compound  space group  case  theory  remark  highest optical phonon frequency at Γ [cm^-1]  measured
ordered Rb0.5K0.5Br0.5I0.5  P4/mmm  -  revPBE+D3  without LO-TO splitting  97  -
Ba2TiNbO6  P4/mmm  -  MACE-MPA-0 (machine-learned potential)  without LO-TO splitting  463  -
ordered Ge0.25Si0.75  Pmn21  -0.75% isotropic strain within the (001) plane  DFT (PBEsol)  without LO-TO splitting  499  Ge0.25Si0.75 (diamond-type random alloy, Fd-3m): highest zone-centre phonon = 502 cm⁻¹ (film, 300 K, Raman scattering)
Sc2SeTe2  -  sheet  PET-MAD-S 1.6 (machine-learned potential)  without LO-TO splitting  263  -
WNb3S7Se  P3m1  -  GFN1-xTB (tight binding)  without LO-TO splitting  433  -
coesite (SiO2)  C2/c  -  Vashishta (force field)  without LO-TO splitting  564  SiO2 (rutile (stishovite), P42/mnm): highest zone-centre phonon = 967 cm⁻¹ (Raman scattering)
ordered GaTe0.5Se0.5  P-3m1  +2.4% isotropic strain within the (0001) plane  PBE+D3(BJ)  without LO-TO splitting  284  -
KAg2Cl3  Immm  -  r2SCAN meta-GGA  without LO-TO splitting  223  -